DFT results

orthorhombic BaMg2Te3 (Immm) was studied in HSE06, where its mean atomic volume equals 33 Å3/atom.

Within PBEsol+DMFT, tetragonal Y2CoNi3Ge4 (P-4m2) is found to have a largest local d moment surviving at long times in the paramagnet of 0.484 Bohr magnetons, a largest instantaneous d-shell moment m_inst of 1.473 Bohr magnetons and a quasiparticle mass renormalization of 1.436.

A (010)-oriented surface of monoclinic BaAuSbSe3 (P2_1/m) (slab thickness = 6.1 Å) was studied in rev-vdW-DF2, where its conduction band minimum below the vacuum level equals 3.8 eV.

A (11-20)-oriented surface of trigonal Cs2PtF6 (P-3m1) (slab thickness = 9.3 Å) was studied in HSEsol, where its theoretical energy gap equals 4.4 eV.

Within HSEsol, a (110)-oriented surface of fergusonite GdNbO4 (slab thickness = 14.4 Å) is found to have a highest spin moment of any atom of 6.941 Bohr magnetons.

Within MVS, a (110)-oriented surface of cubic RhZnSb (F-43m) (slab thickness = 4.3 Å) (remark: doubtful) is found to have a density of states N(E) averaged over approximately E_F ± 0.2 eV of 0.682 states/eV per atom.

A neutral As vacancy in RbNaCuAs (P21/m) (32-atom cell) was studied in HSE06, where its theoretical largest energy gap near the Fermi level equals 1.168 eV and its theoretical electronic gap between occupied and empty levels equals 0.000 eV.

A C substitutional on Ge (next to 2 Ge and 2 Sn) in monoclinic Sn5Ge5Si2 (Pm) (site fraction 1/10) was studied in mBEEF, where its density of states N(E) averaged over approximately E_F ± 0.4 eV equals 0.107 states/eV per atom.

Within HSEsol, a (001)-oriented surface of orthorhombic PbBrI (Pnma) (slab thickness = 10.6 Å) is found to have an ionisation energy of 7.0 eV.

The (110) surface of Mg3Sc4Hf (P4/mmm) (11.4 Å film) was studied in r2SCAN+SOC, where its vacuum work function equals 3.4 eV.

Within WC, La3RhAg2In3 (P31m) is found to have a density of states N(E) averaged over approximately E_F ± 0.4 eV of 0.897 states/eV per atom.

A (111)-oriented surface of cubic Mg3Ga (Pm-3m) (slab thickness = 5.0 Å) was studied in r2SCAN+SOC, where its vacuum work function equals 4.0 eV.

A (001)-oriented surface of orthorhombic NbCoGe (Pnma) (slab thickness = 14.2 Å) was studied in r2SCAN, where its density of states N(E) averaged over approximately E_F ± 0.2 eV equals 0.736 states/eV per atom.

Within HSE06, a P substitutional on O (site 2 of 4) in monoclinic LaVO4 (P2_1/c) (site fraction 1/16) is found to have a unit-cell parameter a of 6.886 Å, a unit cell dimension b of 7.587 Å, a lattice parameter c of 8.366 Å, a mean dopant–nearest-neighbour distance of 1.715 Å and a change in average atomic volume of 6.201 %.

Within WC, tetragonal Zr2Sn (I4/mmm) is found to have a density of states N(E) averaged over approximately E_F ± 0.2 eV of 0.745 states/eV per atom and an average Fermi velocity of 2.735 10⁵ m/s.

trigonal AsSeCl (P3m1) was studied in PBEsol+D3(BJ)+SOC, where its theoretical energy gap equals 1.0 eV.

Hf substituting for U in UIr2Si2 (I4/mmm) (1 in 6) was studied in PET-OMat-S (machine-learned potential), where its ΔE_sub equals -0.3 eV.

Within r2SCAN, orthorhombic Au8Ag3Ga2 (Cmmm) is found to have a unit-cell parameter a of 7.832 Å, a unit cell dimension b of 15.58 Å and a lattice parameter c of 4.005 Å.

A neutral Si-on-Sn antisite (next to 3 Ge and 1 Si) in SnGeSi4 (P3m1) (36-atom cell) was studied in BEEF-vdW, where its density of states N(E) averaged over approximately E_F ± 0.4 eV equals 0.048 states/eV per atom.

Within r2SCAN, a N substitutional on O (site 2 of 3) in orthorhombic Sr3Cu2O5 (Immm) (site fraction 1/25) is found to have a ΔE_sub of 4.7 eV.

Within OFR2, a (010)-oriented surface of orthorhombic Nb2Ni2GeSi (Pmc2_1) (slab thickness = 14.2 Å) is found to have a density of states N(E) averaged over approximately E_F ± 0.2 eV of 0.778 states/eV per atom.

A neutral V vacancy in Hf2V3Rh (R-3m) (24-atom cell) was studied in r2SCAN+SOC, where its density of states N(E) averaged over approximately E_F ± 0.4 eV equals 0.975 states/eV per atom.

Within MACE-MPA-0+D3(BJ) (machine-learned potential), a neutral La antisite on the K site (site 2 of 2) in rhombohedral RbK2LaI6 (R3) (30-atom cell, chemical potentials of the pure elements) is found to have an energy of formation of 1.3 eV.

A neutral Se antisite on the Te site in trigonal Hf3S2SeTe3 (P31m) (27-atom supercell) was studied in PBE0, where its theoretical largest energy gap near the Fermi level equals 1.476 eV and its theoretical electronic gap between occupied and empty levels equals 1.476 eV.

Within r2SCAN, a (11-20)-oriented surface of hexagonal Hf4AuGeN2 (P-6m2) (slab thickness = 4.8 Å) is found to have a density of states N(E) averaged over approximately E_F ± 0.2 eV of 0.606 states/eV per atom.

Within OFR2, an Ag substitutional on Pt in tetragonal Ti2Pt (I4/mmm) (site fraction 1/9) (remark: doubtful: it includes the strain energy of another functional's geometry) is found to have a ΔE_sub of 2.1 eV.

A (010)-oriented surface of monoclinic CsZnAs (C2/m) (slab thickness = 6.3 Å) was studied in HSE06, where its conduction band minimum below the vacuum level equals 2.6 eV.

The (110) surface of MgGeN2 (I-42d) (8.3 Å film) was studied in LDA, where its theoretical energy gap equals 1.8 eV. In experiments on MgGeN2 (Pna21), the band gap is 4.28 eV (film, optical transmittance).

A neutral Pb vacancy defect (site 4 of 7) in monoclinic Pb7S5SeTe (Cm) (42-atom supercell) was studied in AM05, where its theoretical largest energy gap near the Fermi level equals 0.622 eV and its theoretical electronic gap between occupied and empty levels equals 0.000 eV.

Within MVS, a (101)-oriented surface of tetragonal Ag2In2Sn (P4/mbm) (slab thickness = 6.1 Å) (remark: doubtful) is found to have a density of states N(E) averaged over approximately E_F ± 0.2 eV of 0.343 states/eV per atom.

Within r2SCAN, a neutral W vacancy defect (site 1 of 2) in trigonal W2Mo3AlN6 (P3m1) (48-atom supercell) is found to have a density of states N(E) averaged over approximately E_F ± 0.4 eV of 0.457 states/eV per atom.

Within HSE06, rhombohedral SrAg2Zn (R-3m) is found to have a theoretical energy gap of 0.0 eV.